Computed values

- rhombohedral PbCaS₂(112̄0) surface (#166), 6.1 Å thick: HSE06@PBE calculated lowest direct bandgap 0.984 eV
- FeSi-type ruthenium monosilicide: DFT (LDA) calculated lowest direct bandgap 0.312 eV [measured: band gap 0.31 eV (activated resistivity)]
- trigonal Cd₃SSeTe (#156): hybrid DFT (HSE06) calculated lowest direct bandgap 0.815 eV
- BaZnF4 (Cmc21), (110) surface, 8.0 Å film: RPBE calculated lowest direct bandgap 5.316 eV
- tetragonal silver gallium ditelluride (AgGaTe₂) (#122), (110) surface plane, 8.9 Å thick: HSE06@PBE calculated lowest direct bandgap 2.078 eV [measured: bulk AgGaTe2 (chalcopyrite, I-42d): band gap 1.32 eV (298 K, direct)]
- orthorhombic SnGeO₄ (#65): HSE06@PBE calculated lowest direct bandgap 2.761 eV
- orthorhombic zirconium titanate (ZrTiO₄) (#31), (100) surface plane, 7.9 Å thick: DFT (PBEsol) calculated lowest direct bandgap 3.726 eV [measured: bulk ZrTiO4 (alloy, Pbcn): band gap 3.65 eV (diffuse reflectance at room temperature)]
- rhombohedral diantimony trisulfide (Sb₂S₃) (#166), sheet, thickness of 3 layers: PBE+D3 calculated lowest direct bandgap 0.381 eV [measured: bulk Sb2S3 (Pnma): smallest direct gap 1.72 eV (single crystal, direct, optical absorption)]